When urea (CH4N2O) [P-421m] is calculated with r2SCAN+D3(BJ), the volume per atom is 8.8 Å³ per atom. In the lab, CH4N2O (P-421m) shows a volume of 9.11 Å³/atom (293 K, diffraction).
When the titanium aluminum nitride TiAlN₂ [P3m1] is calculated with GGA-PBEsol, the volume per atom is 11.3 Å³ per atom.
When ZrNb₂Si₃Ge₃ [C2] is calculated with SevenNet-l3i5 (machine-learned potential), the volume per atom is 16.2 Å³ per atom.
When the Ti-Nb-Cu compound Ti₃NbCu₂ [P4/mmm] (+1.2% (100) biaxial strain) is calculated with PET-OMat-S (machine-learned potential), the volume per atom is 15.6 Å³ per atom.
When carbon diselenide (CSe₂) [Cmce] (pressurized to 2 GPa) is calculated with HSE06+D3, the volume per atom is 25.6 Å³ per atom.
When Ag₂CdSnSTe₃ [Cm] (Cm chemical order, 67% hetero-pairs) is calculated with PET-OMat-S (machine-learned potential), the volume per atom is 32.2 Å³ per atom.
We ran WC on aluminum arsenide (AlAs) [Cmcm] and found that its volume per atom is 18.2 Å³ per atom. Measurements on AlAs (F-43m) find a volume of 22.67 Å³/atom (diffraction).
When the vanadium telluride V₅Te₂ [I4/mmm] is calculated with r2SCAN+D3(BJ), the volume per atom is 17.1 Å³ per atom.
When MnCu5P [P4/mmm] is calculated with MACE-MPA-0 (machine-learned potential), the volume per atom is 13.2 Å³ per atom.
We ran GFN1-xTB (tight binding) on In3AlNAs3 [P3m1] (-1.2% biaxial strain in the (0001) plane) and found that its volume per atom is 22.4 Å³ per atom.
We ran BEEF-vdW on the Y-Pt-In compound Y₂Pt₂In [Immm] and found that its volume per atom is 22.6 Å³ per atom.
When the scandium indium sulfide Sc₂InS [R3̄m] (under uniaxial strain of -3% in the [11̄00] direction) is calculated with r2SCAN+D3(BJ)-ATM, the volume per atom is 20.3 Å³ per atom.
When Sc2Ge3 [Immm] is calculated with PET-MAD-S 1.6 (machine-learned potential), the volume per atom is 18.9 Å³ per atom.
When Au9ZnGa2 [P4/mmm] is calculated with DFT-LDA, the volume per atom is 16.2 Å³ per atom.
When the indium tin carbide In₂SnC [P6₃/mmc] is calculated with r²SCAN, the volume per atom is 19.9 Å³ per atom.
When lithium tantalate (LiTaO₃) [Pnma] (pressurized to 3 GPa) is calculated with PET-OMat-S (machine-learned potential), the volume per atom is 10.2 Å³ per atom. Experiment gives LiTaO3 (R3c) at ambient pressure a volume of 10.56 Å³/atom (diffraction).